| Crystal | Space group | System | Method | Result | experiment |
|---|---|---|---|---|---|
| ordered Sc<sub>0.75</sub>Al<sub>0.25</sub>N | Pm-3m, No. 221 | - | r2SCAN | cell parameter a 4.421 Å; density 4.186 g/cm^3; average nearest-neighbor distance 2.211 Å; shortest bond length from Sc to its first coordination sphere 2.211 Å; d<sub>max</sub> from Sc to its first coordination shell 2.211 Å | - |
| AgCNTe | Cm, No. 8 | - | HSE06 | cell parameter a 8.292 Å; cell parameter along the b axis 4.787 Å; unit-cell edge length c 6.676 Å; density 3.599 g/cm^3; average nearest-neighbor distance 1.661 Å; mean nearest-neighbour distance of Te 2.038 Å | - |
| SnHgAg<sub>2</sub>S<sub>2</sub>Se<sub>2</sub> | Fmm2, No. 42 | - | r2SCAN | cell parameter a 8.227 Å; cell parameter along the b axis 8.457 Å; unit-cell edge length c 12.14 Å; density 5.954 g/cm^3; average nearest-neighbor distance 2.511 Å; shortest bond length from Hg to its first coordination sphere 2.617 Å | - |
| Ta<sub>2</sub>O<sub>5</sub> | Cmmm, No. 65 | 9 GPa | HSE06 | cell parameter a 3.786 Å; cell parameter along the b axis 12.86 Å; unit-cell edge length c 3.813 Å; density 7.904 g/cm^3; average nearest-neighbor distance 1.909 Å; shortest bond length from Ta to its first coordination sphere 1.876 Å | Ta2O5 (phase not stated) at ambient pressure: density = 8.02 g/cm³ |
| NiRhCaSi<sub>2</sub> | I-4m2, No. 119 | - | r2SCAN | cell parameter a 3.986 Å; unit-cell edge length c 9.972 Å; density 5.405 g/cm^3; average nearest-neighbor distance 2.495 Å; shortest bond length from Ni to its first coordination sphere 2.348 Å; d<sub>max</sub> from Ni to its first coordination shell 2.348 Å | - |
| CuAuBa<sub>2</sub> | R3m, No. 160 | uniaxial [1-100] strain of -1.2% | r2SCAN | cell parameter a 4.581 Å; unit-cell edge length c 24.98 Å; density 5.823 g/cm^3; average nearest-neighbor distance 2.993 Å; shortest bond length from Au to its first coordination sphere 2.645 Å; d<sub>max</sub> from Au to its first coordination shell 2.662 Å | - |
| Ga<sub>5</sub>InAs<sub>6</sub> | P31m, No. 157 | uniaxial [11-20] strain of +1.5% | HSE06 | cell parameter a 7.030 Å; unit-cell edge length c 6.664 Å; density 5.265 g/cm^3; average nearest-neighbor distance 2.477 Å; shortest bond length from As to its first coordination sphere 2.446 Å; d<sub>max</sub> from As to its first coordination shell 2.634 Å | - |
| ordered Sc<sub>0.5</sub>Ga<sub>0.5</sub>N | P3m1, No. 156 | uniaxial [1-100] strain of -4.5% | r2SCAN | cell parameter a 3.274 Å; unit-cell edge length c 5.343 Å; density 4.639 g/cm^3; average nearest-neighbor distance 1.974 Å; shortest bond length from Ga to its first coordination sphere 1.945 Å; d<sub>max</sub> from Ga to its first coordination shell 2.018 Å | - |
| CdHgSe2 | Cm | -1.5% biaxial strain in the (001) plane | r2SCAN | cell parameter a 15.85 Å; cell parameter along the b axis 4.295 Å; unit-cell edge length c 7.604 Å; density 6.771 g/cm^3; average nearest-neighbor distance 2.651 Å; shortest bond length from Cd to its first coordination sphere 2.644 Å | - |
| Ni<sub>4</sub>SnZr | F-43m, No. 216 | 2.5 GPa | r2SCAN | cell parameter a 6.836 Å; density 9.246 g/cm^3; average nearest-neighbor distance 2.553 Å; average nearest-neighbor distance at the 16-coordinate Sn site 2.866 Å | - |
| ordered Mg<sub>0.5</sub>Zn<sub>1.5</sub>Cu | Cmmm, No. 65 | - | r2SCAN | cell parameter a 4.992 Å; cell parameter along the b axis 8.631 Å; unit-cell edge length c 4.101 Å; density 6.531 g/cm^3; average nearest-neighbor distance 2.561 Å; avg. distance from Cu to its 6 NNs 2.506 Å | - |
| Ag<sub>2</sub>Rh<sub>3</sub>Sb | P-3m1, No. 164 | -2.4% (0001) biaxial strain | r2SCAN | cell parameter a 4.362 Å; unit-cell edge length c 5.594 Å; density 11.64 g/cm^3; average nearest-neighbor distance 2.647 Å; shortest bond length from Ag to its first coordination sphere 2.644 Å; d<sub>max</sub> from Ag to its first coordination shell 3.209 Å | - |
| Ta<sub>2</sub>BaO<sub>6</sub> | Pbam, No. 55 | - | HSE06 | cell parameter a 6.077 Å; cell parameter along the b axis 10.51 Å; unit-cell edge length c 3.908 Å; density 7.924 g/cm^3; average nearest-neighbor distance 2.011 Å; avg. distance from Ba to its 10 NNs 2.865 Å | Ta2BaO6 (hexagonal, P6/mmm): density = 7.65 g/cm³ (experimental density) |
| ZnKCsO<sub>2</sub> | I4mm, No. 107 | - | r2SCAN | cell parameter a 4.189 Å; unit-cell edge length c 13.61 Å; density 3.746 g/cm^3; average nearest-neighbor distance 2.177 Å; avg. distance from Cs to its 5 NNs 2.968 Å | - |
| ordered Al<sub>0.5</sub>Ga<sub>0.5</sub>Sb<sub>0.25</sub>As<sub>0.75</sub> | Pmm2, No. 25 | +0.75% (001) biaxial strain | HSE06 | cell parameter a 4.137 Å; cell parameter along the b axis 4.138 Å; unit-cell edge length c 11.50 Å; density 4.554 g/cm^3; average nearest-neighbor distance 2.502 Å; shortest bond length from Sb to its first coordination sphere 2.611 Å | - |
| β-TaNO | - | +1.6% (010) biaxial strain | r2SCAN | cell parameter a 5.052 Å; cell parameter along the b axis 4.982 Å; unit-cell edge length c 5.270 Å; density 10.72 g/cm^3; average nearest-neighbor distance 2.021 Å; shortest bond length from O to its first coordination sphere 2.005 Å | TaNO (baddeleyite (monoclinic), P21/c): a = 4.967, b = 5.035, c = 5.183 Å (300 K, powder XRD, on the paper's own axes) |